Simulation summary

crystal, space group, system, experiment, functional, remark, result
rock-salt MgS, Fm-3m, -, "density = 2.68 g/cm³ (cubic, theoretical density), cohesive energy = 4 eV per atom (from formation heats)", r2SCAN+rVV10, -, calculated density 2.68 g/cc; ΔE vs. competing phases -846 meV per atom; cohesive energy Ec 4.15 eV/atom
Be2 Fe1 Ni3, "P4/mmm, No. 123", (110) facet, -, r²SCAN, -, surface energy γ 2.67 J/m²
Ag2 Ga1 In1 S4, "I-4, No. 82", -, -, HSE06, -, computed Eg 1.85 eV
NiGeSi, F-43m, -, -, RPBE, on (111), RPBE electric double-layer capacitance 14.6 μF/cm²; E_pzc from RPBE -0.25 V
I4 Rb6 Se1, "R-3c, No. 167", -, -, r²SCAN, -, magnetic moment per atom 0.00 Bohr magnetons per atom
Fe31 Hf1 Pd32, "I4/mmm, No. 139", -, -, r²SCAN, -, computed Eg 0.00 eV
AgAlTe2, I-42d, face: (1 0 2), -, a search for surface states (r2SCAN+rVV10), -, computed part of the energy gap Eg taken up by surface states 0.31 eV; computed in-gap extent of occupied surface states above the bulk VBM 0.05 eV; computed extent of unoccupied surface states into the band gap 0.26 eV
Cu2 Hg1 S3 Se1 Si1, "Cm, No. 8", "Va_{Cu}[0] center, Cu-rich growth conditions", -, r²SCAN, -, ΔEf 0.44 eV
AgCuGa2O4, P-6m2, -, -, r²SCAN, -, computed lowest direct bandgap 1.47 eV
B2 Fe1 Nb2, "P4/mbm, No. 127", -, -, r²SCAN, -, calculated density 7.65 g/cc; ΔE vs. competing phases 17 meV per atom; cohesive energy Ec 6.63 eV/atom; density of states at the Fermi energy 0.32 per eV per atom
β-B2O3, Cmc21, -, "B2O3 (amorphous, glass): shear modulus = 6.55 GPa (298 K), Young's modulus = 17.4 GPa (ultrasonic)", r²SCAN, -, G 171 GPa; modulus of elasticity 386 GPa
C2 F1 K1 O6 Pb2, "P63/mmc, No. 194", -, "volume = 14.12 Å³/atom (296 K, diffraction)", r2SCAN+rVV10, -, average volume per atom 13.8 Å3/atom
Cr1 Ga1 O3, "R-3, No. 148", -, -, r²SCAN, -, ΔHf -2.24 eV/atom
O8 Si1 Sn6, "F-43m, No. 216", -, -, "HSE06 with spin-orbit coupling where it matters, at 300 K", -, "m*_DOS,e (HSE06) 1.21 mₑ"
O7 Sr3 Zr2, "I4/mmm, No. 139", -, -, r²SCAN, -, magnetic moment per atom 0.00 Bohr magnetons per atom
Zr2N, P42/mnm, (101) surface, -, r²SCAN, -, surface energy γ 2.31 J/m²
Dy1 Sb1 Zr1, "I4/mmm, No. 139", -, -, r²SCAN, 4f moments left out; the magnetic order is undecided, magnetic moment per atom 0.07 Bohr magnetons per atom
Pd48SiP15, Cm, -, -, r²SCAN, -, G 31 GPa; modulus of elasticity 88 GPa
C4 N6, "Cmce, No. 64", -, -, r2SCAN+rVV10, -, ΔHf 0.68 eV/atom
HfNb3C4, Cmmm, -, -, r²SCAN, -, average volume per atom 11.5 Å3/atom
O13 Te5 Yb2, "P-1, No. 2", -, volume = 15.00 Å³/atom (diffraction), r²SCAN, -, average volume per atom 15.2 Å3/atom
As3 Sc4 Te1, "Cmmm, No. 65", F_{i} center, -, r²SCAN, -, binding energy (BE) of one additional F atom 2.53 eV; lattice volume expansion due to a single fluorine interstitial 12.8 Å3; M_tot(host cell + one F atom) − M_tot(host cell) 0.00 μB
HgCdTe2, I-42d, -, -, r2SCAN+rVV10, -, average volume per atom 34.7 Å3/atom
ZnMnO3, R-3, -, -, HSE06, -, ΔHf -1.62 eV/atom